crystal  symmetry  system  functional  remark  result  experiment
CeZrPd2Sb2  C2/m  -1.5% uniaxial strain along [11-20]  DFT-r2SCAN  -  total magnetic moment per atom 0.00 μB/atom  -
Ag3BiS2Te2  C2  -  DFT-PBEsol  -  density of states within about 0.2 eV of the Fermi energy 0.622 states/eV per atom  -
K2PbSe2O8  R-3m  -  WC  doubtful: it includes the strain energy of another functional's geometry  formation enthalpy -1.22 eV atom⁻¹  -
BiSbIn2O6  R3  -  r2SCAN50  -  volume 15.1 A^3/atom  -
BaSWO6  P3  -  DFT-r2SCAN  -  formation enthalpy -2.24 eV atom⁻¹  -
ReO3-type aluminium fluoride  -  -  DFT-r2SCAN  -  mean electronic dielectric constant ε_∞ 1.853; directionally averaged long-wavelength refractive index 1.361; birefringence (n_e − n_o) 0.000  AlF3 (R-3c): refractive index 1.376
Cd2GeSiN4  I-4  -  PET-OMat-S (machine-learned potential)  -  bulk elastic modulus 154 GPa  -
TaWRu3Co3  P4mm  -  DFT-PBEsol  -  elastic tensor component C33 434.5 GPa; elastic tensor component C44 204.2 GPa; Poisson's ratio (Hill) 0.278; longitudinal acoustic velocity (polycrystalline average) 6.113 km s⁻¹; shear sound speed (polycrystalline) 3.392 km s⁻¹; elastic Debye temperature θ_D 480.7 K  -
BaZrSi2O7  C2  -  r2SCAN+D3(BJ)  doubtful  reciprocal of the direction-averaged inverse hole effective mass 2.027 mₑ  -
α-carbon tetrafluoride  C2/c  at 2 GPa  rVV10  -  volume 11.0 A^3/atom  CF4 (C2/c) at ambient pressure: volume 13.32 Å³/atom (diffraction)
NbPt2  I4/mmm  -  DFT-r2SCAN  without LO-TO splitting  highest-frequency Γ mode without LO–TO splitting 171 cm⁻¹  -
LaAu2AgAl2  P-3m1  on the lattice of SrAu2AgAl2  DFT-PBEsol  -  ρ_0 × λ (∥ c) 26.34 10⁻¹⁶ Ω m²  -
ZnSbTe  Pmn21  -  AM05  -  formation enthalpy 0.00 eV atom⁻¹  -
Sr2PdPtO6  P312  -  SevenNet-0 (machine-learned potential)  -  formation enthalpy -1.46 eV atom⁻¹  -
LiRh2Al  Fm-3m  -  RPA@PBEsol  doubtful: it includes the strain energy of another functional's geometry  formation enthalpy -0.63 eV atom⁻¹  -
YPdP  P63/mmc  -  vdW-DF2  -  volume 20.5 A^3/atom  -